1. gallium orthovanadate (Pnc2, No. 30): HSE06 theoretical widest gap in the density of states around EF 3.559 eV, theoretical highest occupied to lowest unoccupied eigenvalue gap 3.559 eV
2. Mg3Cd3Se2Te4 (P3m1, No. 156), vanadium-on-Cd substitution (site 1 of 3), 1 out of 9: GGA-PBEsol theoretical widest gap in the density of states around EF 0.298 eV, theoretical highest occupied to lowest unoccupied eigenvalue gap 0.298 eV
3. CuSiO3 (Pmma), Al substituting for Si, 25% Al: HSE06 (remark: not the ground state; doubtful) theoretical widest gap in the density of states around EF 2.403 eV; vs measured: undoped CuSiO3 (dehydrated dioptase, R-3): band gap 3.52 eV (powder, 300 K, UV-VIS reflectance)
4. Ba3Tb2O5Cl2 (I4/mmm, No. 139): HSE06 (remark: doubtful) theoretical widest gap in the density of states around EF 3.517 eV
5. spinel GeCu2O4 (I41/amd): PBE0 theoretical widest gap in the density of states around EF 3.969 eV, theoretical highest occupied to lowest unoccupied eigenvalue gap 3.969 eV, maximum site-projected spin moment 0.764 Bohr magnetons; vs measured: ordered moment 0.89 μB (for Cu, 2 K, neutron powder diffraction)
6. Ba2IrO4 (P4/mmm), Cl substituting for O, 1 in 16: r²SCAN (remark: not the ground state) theoretical widest gap in the density of states around EF 0.500 eV, theoretical highest occupied to lowest unoccupied eigenvalue gap 0.500 eV; vs measured: Ba2IrO4 (I4/mmm): band gap 0.11 eV (film, 295 K, optical absorption edge)
7. Pb5Sn3SeTe7 (Cm, No. 8), point defect V_Pb^{×} (site 2 of 5), 48-atom supercell: HSE06 theoretical widest gap in the density of states around EF 0.803 eV, theoretical highest occupied to lowest unoccupied eigenvalue gap 0.000 eV
8. α-mercuric sulfide, point defect Fe_Hg, 1 out of 12: r²SCAN0 theoretical widest gap in the density of states around EF 2.908 eV, theoretical highest occupied to lowest unoccupied eigenvalue gap 2.908 eV, net μ_spin per cell 4 Bohr magnetons, maximum site-projected spin moment 3.591 Bohr magnetons; vs measured: undoped HgS (red, P3121): band gap 2.07 eV